Computed values

omeiite (OsAs2) (r2SCAN-optimized structure) was studied in mTASK, where its computed direct gap Eg^dir equals 1.24 eV.

Within r²SCAN0, orthorhombic MoI2 [Cmce, No. 64] is found to have a unit-cell edge length a of 16.718 Å, a b-axis length of 12.736 Å and a unit-cell parameter c of 12.729 Å. Experiment gives it a = 15.803, b = 12.562, c = 12.562 Å (diffraction, on the paper's own axes).

wurtzite GaN [P63mc, No. 186] was studied in DFT (r2SCAN), where its cohesive energy per atom equals 4.47 eV per atom. As measured, it has a cohesive energy of 204.7 kcal/mol (298 K).

orthorhombic HgCl2 [Pnma, No. 62] (after r2SCAN+rVV10 structural relaxation) was studied in PBE0 (remark: it relaxed far from the starting structure), where its computed direct gap Eg^dir equals 4.86 eV. In experiments on it, the band gap is 4.4 eV.

alpha-Bi2Mg3 [P-3m1, No. 164] was studied in r²SCAN0, where its computed direct gap Eg^dir equals 1.25 eV.

kyawthuite (BiSbO4) was studied in SCAN, where its V/N equals 13.0 Å³/atom. Experiment gives it a volume of 12.86 Å³/atom (293 K, diffraction).

A15 IrTi3 was studied in r²SCAN, corrected for spin-orbit coupling, where its formation energy per atom equals -0.62 eV per atom.

Within r²SCAN+rVV10, 6H-B NiBa3Sb2O9 (remark: in its own antiferromagnetic order) is found to have a magnetic moment per atom of 0.00 μB per atom.

Within r²SCAN0, wurtzite ZnO [P63mc, No. 186] is found to have a formation energy per atom of -1.71 eV per atom. Experiment gives it a formation enthalpy of -348 kJ/mol (hexagonal, 293 K).

Within rVV10, MnP-type CoP is found to have a formation energy per atom of -0.48 eV per atom. When it is measured, the formation enthalpy is -125.6 kJ/mol (298 K, relative to white phosphorus).

Within r²SCAN+D3, Bi2Mo2O9 [P21/c] (remark: D3 may have made this false) is found to have a unit-cell edge length a of 11.813 Å, a b-axis length of 10.776 Å, a unit-cell parameter c of 16.744 Å and a crystallographic angle β of 134.66 deg.

Within PBE+D3, C14 Mn2Ta is found to have a unit-cell edge length a of 4.767 Å and a unit-cell parameter c of 7.853 Å. Experiment gives it a = 4.852, c = 7.911 Å (MgZn2 type (C14)).